Computed values

Q: What does DFT-PBEsol give for monoclinic KNaCu₂S₂ (Cm) (remark: doubtful: it relaxed to a cell whose proportions differ from the given one's by over 8%)?
A: The volume is 19.4 Å³/atom.

Task: estimate the r2SCAN+D3(BJ) result for ZrSb2O6F2 (P-3m1).
Answer: electron effective mass 0.48 m_e

Task: estimate the DFT-PBEsol result for δ-Pd₂Al₃ ([11̄00] axis strained uniaxially by -1%).
Answer: density of states within about 0.2 eV of the Fermi level 0.231 states/eV per atom, energy relative to the unstrained cell 0.912 meV/atom and uniaxial stress, positive in tension -1.809 GPa

Task: estimate the DFT-HSE06 result for rhombohedral Mg₃HgZnSe₅ (R3m) (fixed Mg₃HgZnS₅ cell).
Answer: calculated band gap 1.99 eV

Task: estimate the DFT-r2SCAN result for Sc2TaC2 (C2/c) (-3% biaxial strain in the (001) plane).
Answer: density of states within about 0.2 eV of the Fermi level 0.327 states/eV per atom, energy relative to the unstrained cell 29.48 meV/atom and mean in-plane stress, positive in tension -11.40 GPa

Q: What does PET-MAD-S 1.6 (machine-learned potential) give for rhombohedral Hg₂Zn₃STe₄ (R3m)?
A: The lowest optical phonon at the zone centre (negative if imaginary) is 18.85 cm⁻¹.

Task: estimate the r2SCAN50 result for Cs2KTbCl6 (P4/mmm) (P4/mmm order with 67% unlike pairs) (remark: doubtful: it includes the strain energy of another functional's geometry).
Answer: energy relative to the Fm-3m order 373.5 meV/atom

Task: estimate the HISS result for Cs2PuCl6 (P-3m1).
Answer: magnetic moment 0.44 μB/atom

Q: What does WC give for orthorhombic ZrNb₃WN₅ (Imm2) (remark: doubtful: it includes the strain energy of another functional's geometry)?
A: The formation energy is -1.11 eV/atom.

Task: estimate the HSE06+D3(BJ) result for triclinic C₁₄H₁₄N₄O₄ (P1̄) (-1.5% isotropic strain within the (001) plane).
Answer: calculated band gap 3.18 eV

Q: What does DFT-r2SCAN give for tetragonal MnRu₃Co (I4mm) (fixed MnFe₃Co cell)?
A: The density of states within about 0.2 eV of the Fermi level is 0.822 states/eV per atom, the spin polarisation near the Fermi level is -11.21 % and the largest spin moment on one atom is 2.890 μB.

Q: What does DFT-r2SCAN give for tetragonal NbCo₂Pt (P4/mmm)?
A: The formation energy is -0.31 eV/atom.

Task: estimate the MACE-MPA-0 (machine-learned potential) result for Co2CuPtPd2Si6 (Pm).
Answer: shear modulus (Hill average) 34.16 GPa, Young's modulus (Hill average) 92.86 GPa, Poisson's ratio (Hill average) 0.359, longitudinal speed of sound in a polycrystal 4.622 km/s, transverse speed of sound in a polycrystal 2.166 km/s and elastic Debye temperature 298.3 K

Q: What does vdW-DF2 give for Mn4SnC2As (P-6m2) (remark: not the ground state)?
A: The density of states within about 0.2 eV of the Fermi level is 0.693 states/eV per atom, the spin polarisation near the Fermi level is -30.58 % and the largest spin moment on one atom is 2.153 μB.

Task: estimate the SevenNet-l3i5 (machine-learned potential) result for trigonal Pb₃Zn₃Se₅Te (P3m1).
Answer: volume 31.9 Å³/atom

Task: estimate the DFT-PBEsol result for orthorhombic GaAl₃P₂Sb₂ (Amm2) ([001] axis strained uniaxially by -2%).
Answer: electron effective mass 0.14 m_e

Q: What does DFT-HSE06 give for tetragonal Ti₄CuNi (P4/mmm) (8 GPa)?
A: The volume is 14.1 Å³/atom.

Task: estimate the DFT (LDA) result for tetragonal MgCuP (P4/nmm) (remark: doubtful: the gap is so narrow that the bands may be crossed or inverted).
Answer: calculated smallest direct gap 0.456 eV

Task: estimate the DFT-r2SCAN result for HfTi2Cr2N5 (R3m) (+0.8% biaxial strain in the (0001) plane).
Answer: strain normal to the (0001) plane -0.519 %

Task: estimate the DFT-r2SCAN result for TiPt7 (I4/mmm) (+0.5% biaxial strain in the (001) plane).
Answer: volume 15.3 Å³/atom

Experimentally, Sb2S3 (stibnite, Pnma) at ambient pressure has a band gap of 1.72 eV.
Task: estimate the DFT-r2SCAN result for rhombohedral Sb₂S₃ (R3̄c) (0.5 GPa).
Answer: calculated band gap 1.08 eV

Task: estimate the MACE-MPA-0 (machine-learned potential) result for monoclinic Lu₂AlNbO₇ (Cm) (-0.8% isotropic strain within the (001) plane).
Answer: volume 14.3 Å³/atom

Task: estimate the LAK result for monoclinic Ba₅BiPO₂ (Cm).
Answer: calculated band gap 1.38 eV

Task: estimate the DFT-PBEsol result for orthorhombic Fe₄Co₄PtNi (Amm2) ([001] axis strained uniaxially by -3%).
Answer: longest distance from Fe to its first shell of neighbours 2.553 Å and mean transverse strain 1.133 %

Q: What does DFT-r2SCAN give for orthorhombic Ti₄Pt₂Si₃Ge (Amm2)?
A: The formation energy is -0.88 eV/atom.

Q: What does rev-vdW-DF2 give for trigonal W₃S₂Se₄ (P3m1) ([112̄0] axis strained uniaxially by +1.5%)?
A: The calculated band gap is 0.61 eV.

Q: What does rSCAN give for tetragonal ordered GaTe₀.₅S₀.₅ (P4/mmm) (1 GPa)?
A: The calculated band gap is 0.00 eV.

Experiment gives unstrained CuGaSnSe4 (tetragonal) a density of 5.49 g/cm³ (experimental).
Q: What does DFT-HSE06 give for tetragonal CuGaSnSe₄ (I4̄) (+1% isotropic strain within the (001) plane)?
A: The lattice constant a is 5.712 Å, the lattice constant c is 11.02 Å, the density is 5.246 g/cm³, the mean distance to the nearest neighbour is 2.453 Å, the shortest distance from Cu to its first shell of neighbours is 2.466 Å and the longest distance from Cu to its first shell of neighbours is 2.466 Å.

Q: What does DFT-PBEsol give for hexagonal Mg₃S₂Te (P6₃mc)?
A: The static dielectric constant is 7.7.

Task: estimate the TASK result for PbSn2ZnTe4 (Pmm2).
Answer: calculated band gap 0.00 eV

Q: What does r2SCAN+D3(BJ) give for triclinic C₁₂H₁₂F₄CuN₂ (P1̄)?
A: The magnetic moment is 0.03 μB/atom.

Experimentally, BaRuO3 (R-3m) has a volume of 13.78 Å³/atom (diffraction).
Q: What does DFT-PBEsol give for hexagonal BaRuO₃ (P6₃mc)?
A: The volume is 14.2 Å³/atom.